| crystal | space group | case | expt. | method | remark | result |
|---|---|---|---|---|---|---|
| WTaSe4 | - | isolated sheet, in-plane uniaxial ε = +0.5%, ⊥ shortest lattice translation | - | PW91 | - | electronic DOS in a window of about ±0.2 eV centered on the Fermi energy 0.515 states/eV per atom |
| TaC (tantalum(IV) carbide) | P63/mmc, no. 194 | - | TaC (Fm-3m): volume = 11.04 Å³/atom (diffraction) | PBE | - | V/N 13 Å³/atom |
| ordered Hf0.4Zr0.6N | I4/mmm, no. 139 | - | - | LDA | - | enthalpy of formation -2.4 eV atom⁻¹ |
| Cu3LaBa2O6 | P4/mmm, no. 123 | fixed Ba2LaAg3O6 cell | - | PBE | - | net magnetization 0.0 μB/atom |
| AlN (aluminium nitride) | Fm-3m, no. 225 | - | AlN (2H, P63mc): band gap = 6.2 eV (300 K) | GW (G0W0@PBE) | - | computed energy gap 5.8 eV |
| LiY3Pd2Zn2 | R-3m | - | - | PBE | - | density 5.552 g cm⁻³; average nearest-neighbor distance 2.779 Å; lattice parameter a 4.208 Å; lattice constant c 36.12 Å; average nearest-neighbor distance at the 7-coordinate Zn site 2.602 Å |
| ordered Mo0.5W0.5S2 | P-6m2, no. 187 | (0001) in-plane biaxial strain of +0.5% | unstrained Mo0.5W0.5S2 (alloy, P63/mmc): band gap = 1.4 eV (photoluminescence at ambient conditions) | HSE06 | - | computed energy gap 1.3 eV |
| ordered Ta0.5Nb0.5P | Imm2, no. 44 | (010) in-plane biaxial strain of -1% | - | PBEsol | without LO-TO splitting | highest-frequency Γ mode without LO–TO splitting 406 cm^-1 |
| Pb4Pd | Ccce, no. 68 | - | - | PBEsol | - | distance from Pd to its farthest first-shell neighbor 2.903 Å |
| Co4Fe9Mn3 | Pmmm, no. 47 | +1.5% [001] uniaxial strain | - | PBE | - | lattice parameter a 5.635 Å; b-axis lattice constant 5.639 Å; lattice constant c 5.764 Å; density 8.188 g cm⁻³; average nearest-neighbor distance 2.457 Å; smallest first-neighbour distance of cobalt 2.458 Å |
| SnHfO4 | R-3m, no. 166 | - | - | LDA | - | computed minimum direct band gap 2.699 eV |
| PtTiSi | F-43m, no. 216 | - | - | PET-OMat-S+D3(BJ) (machine-learned potential) | - | bulk modulus B0 171 GPa |
| Hf2Ta3C5 | R-3m | - | - | r2SCAN | - | lattice parameter a 3.199 Å; lattice constant c 39.27 Å; density 13.74 g cm⁻³; average nearest-neighbor distance 2.253 Å |
| ordered Cd0.5Zn0.5O | P3m1, no. 156 | +1.5% biaxial (0001) strain at constant perpendicular cell length | - | HSEsol | - | computed energy gap 1.3 eV |
| Al2Pt2Co | Imm2, no. 44 | - | - | MACE-MPA-0 (machine-learned potential) | - | lowest Γ-point phonon frequency excluding acoustic modes (imaginary reported as negative) 73.94 cm^-1 |
| BiTe (bismuth monotelluride) | R-3m, no. 166 | - | BiTe (P-3m1): volume = 33.89 Å³/atom (diffraction) | PBE+D3(BJ) | - | V/N 32 Å³/atom |
| ordered Co2Si0.75Ge0.25 | Pm, no. 6 | -3% [010] uniaxial strain | - | WC | - | net magnetization 0.1 μB/atom |
| ordered ScTe0.5Se0.5 | P3m1, no. 156 | - | - | rev-vdW-DF2 | - | V/N 25 Å³/atom |
| Ga3AlO6 | R3 | +1.5% uniaxial strain along [0001] | Al0.5Ga1.5O3 (alloy, monoclinic beta, C2/m): band gap = 5.15 eV (film, XPS energy loss onset) | WC | - | computed energy gap 3.2 eV |
| HfCaRb2Se4 | C2/m, no. 12 | +3.6% strain along [100], no Poisson relaxation | - | PET-MAD-S 1.6 (machine-learned potential) | - | strain energy Es 8.437 meV atom⁻¹; uniaxial tensile stress (negative in compression) 2.416 GPa |
| Ru3PtGeSi3 | Pm, no. 6 | fixed PtNi3GeSi3 cell | - | PBE | - | electronic DOS in a window of about ±0.2 eV centered on the Fermi energy 0.617 states/eV per atom |
| Nb2TeC | Imm2, no. 44 | - | - | PBEsol | - | enthalpy of formation -0.1 eV atom⁻¹ |
| In2Ga2AlP5 | C2 | C2 order | - | PBEsol | doubtful: it relaxed to a cell whose proportions differ from the given one's by over 8% | conduction-band effective mass 0.15 m0 |
| ordered Si2.5Sn0.5C2 | R3m, no. 160 | at 3 GPa | - | rev-vdW-DF2 | - | electronic DOS in a window of about ±0.2 eV centered on the Fermi energy 0.217 states/eV per atom |